First-principles data

| compound | symmetry | system | experiment | method | remark | V/N [Å3/atom] |
|---|---|---|---|---|---|---|
| HfMoSi2C4 | P3m1 | +1% biaxial strain in the (0001) plane | - | SOGGA11 | - | 13 |
| Al2BP2As | P3m1 | -1% biaxial strain in the (10-10) plane | - | PET-MAD-S 1.6+D3(BJ) (machine-learned potential) | - | 18 |
| Cu2Ga2STe3 | C2 | +2% biaxial strain in the (001) plane | - | PET-MAD-S 1.6 (machine-learned potential) | - | 25 |
| rock-salt NbC | Fm-3m | +1.5% uniaxial strain along [111] | unstrained NbC (Fm-3m): volume = 11.16 Å³/atom (diffraction) | optB88-vdW | - | 12 |
| CuFe2IO6 | R3 | - | - | GGA-PBEsol | - | 11 |
| AgBiOSe | P4/nmm | +1.5% biaxial strain in the (110) plane | - | LDA | - | 19 |
| MnGaSi | I4/mmm | -1% biaxial strain in the (001) plane | - | SevenNet-0 (machine-learned potential) | doubtful: it relaxed to a cell whose proportions differ from the given one's by over 8% | 14 |
| CaCu2Si | P63/mmc | - | - | r²SCAN | - | 18 |